Q: What does r2SCAN+rVV10 give for GeSb6S10 [R-3m] (-1.5% biaxial strain in the (0001) plane)?
A: The out-of-plane strain normal to (0001) is 1.367 %.

Task: estimate the HSE12 result for CsAuSe2 [P4/mbm, no. 127] (at 2 GPa).
Answer: computed lowest direct bandgap 2.410 eV

Q: What does GFN1-xTB (tight binding) give for Ga4NP3 [P3m1] (+2% uniaxial strain along [1-100], other dimensions held)?
A: The strain energy is 3.099 meV/atom and the σ (uniaxial, tension positive) is 2.379 GPa.

When ZnTe (P63mc) is measured, the band gap is 2.3 eV (nanostructure, micro-photoluminescence of single nanowires at room temperature).
Task: estimate the DD-r2SCANH result for wurtzite ZnTe (-2.4% biaxial strain in the (10-10) plane).
Answer: computed lowest direct bandgap 2.322 eV

Task: estimate the DFT (PBEsol) result for Mn2STe [Pmc21, no. 26] (on the lattice of Mg2STe).
Answer: mean NN distance 2.534 Å and Mn-site bond length averaged over the 4 nearest neighbours 2.619 Å

Q: What does DFT (PBEsol) give for Co2Ru2GeSi [P4mm, no. 99] (remark: doubtful: the cell is unstable against strain in DFT)?
A: The elastic modulus C11 is 272.6 GPa, the elastic modulus C12 is 125.5 GPa, the elastic modulus C13 is 149.3 GPa, the elastic modulus C33 is 382.5 GPa and the elastic modulus C44 is -33.44 GPa.

Q: What does OFR2 give for TiWIr6 [P-6m2, no. 187]?
A: The electronic DOS in a window of about ±0.2 eV centered on the Fermi energy is 0.395 states/eV per atom.

Task: estimate the CHGNet 0.3.0 (machine-learned potential) result for Ba2Fe2OSe2H2 [I4/mmm, no. 139] (remark: without LO-TO splitting).
Answer: maximum zone-center phonon frequency (no LO-TO splitting) 748 cm-1

Task: estimate the r2SCAN+D3(BJ)-ATM+SOC result for C4H8I4Sn [P-421c, no. 114] (at 6 GPa).
Answer: computed lowest direct bandgap 3.003 eV

Measurements on TiC (Fm-3m) at ambient pressure find a volume of 10.13 Å³/atom (diffraction).
Task: estimate the GFN1-xTB (tight binding) result for TiC [P63/mmc] (at 4 GPa).
Answer: average volume per atom 10 Å^3/atom

Task: estimate the hybrid DFT (HSE06) result for Ga2AlBP3Sb [P3m1, no. 156] (-0.75% biaxial strain in the (0001) plane).
Answer: electronic DOS in a window of about ±0.2 eV centered on the Fermi energy 0.107 states/eV per atom

Q: What does DFT (PBEsol) give for Cu2GeTe3 [Imm2, no. 44] (+1% uniaxial strain along [001])?
A: The average volume per atom is 26 Å^3/atom.

Q: What does DFT (PBEsol) give for CoNi3Al4 [Pmmm, no. 47] (-1% biaxial strain in the (100) plane)?
A: The average volume per atom is 12 Å^3/atom.

Experiment gives unstrained NbCo2Al (Fm-3m) an ordered moment of 0.67 μB (for Co).
Task: estimate the DFT (r2SCAN) result for Heusler NbCo2Al (-1.5% uniaxial strain along [001], other dimensions held).
Answer: electronic DOS in a window of about ±0.2 eV centered on the Fermi energy 0.211 states/eV per atom, ⟨v_F⟩ 4.599 10⁵ m/s, spin polarization near the Fermi level 99.97 % and maximum site-projected spin moment 1.175 Bohr magnetons

Task: estimate the DFT (PBEsol) result for W3TiC2Ge2 [P3m1, no. 156].
Answer: K_0 227 GPa

Task: estimate the EV93 result for GaAl2P3 [Cc, no. 9] (-2% uniaxial strain along [100]).
Answer: harmonic average of the effective mass of holes over crystal directions 0.362 m_0

Task: estimate the hybrid DFT (HSE06) result for Ba3ScMn2O9 [P-3m1, no. 164].
Answer: maximum site-projected spin moment 2.953 Bohr magnetons

Q: What does BEEF-vdW give for MoRu2Ni [P4/mmm, no. 123]?
A: The elastic Debye temperature θ_D is 496.2 K.

Q: What does DFT (r2SCAN) give for K2MgI4 [Cmmm, no. 65]?
A: The polycrystalline shear wave velocity is 1.438 km s⁻¹ and the elastic Debye temperature θ_D is 132.3 K.

Task: estimate the HSE06+D3 result for CO2 [Pbcn, no. 60] (remark: doubtful).
Answer: harmonic average of the effective mass of holes over crystal directions 3.464 m_0

Task: estimate the vdW-DF3-opt1 result for SrPtGe2 [R-3m, no. 166].
Answer: formation enthalpy -0.7 eV atom⁻¹

Q: What does DFT (PBEsol) give for Fr2AsOF5 [I4mm, no. 107] (-1.6% uniaxial strain along [110]) (remark: doubtful)?
A: The harmonic average of the effective mass of holes over crystal directions is 2.415 m_0.

Task: estimate the DFT (r2SCAN) result for FePtPd3Mn3 [Pmm2, no. 25] (remark: not the ground state).
Answer: density ρ 10.35 g/cm^3, mean NN distance 2.678 Å, length of lattice vector a 3.758 Å, lattice constant b 3.958 Å, lattice constant c 7.933 Å and Mn-site bond length averaged over the 12 nearest neighbours 2.762 Å

Task: estimate the HSEsol result for Na2ZnBr4 [Cmmm].
Answer: computed lowest direct bandgap 4.389 eV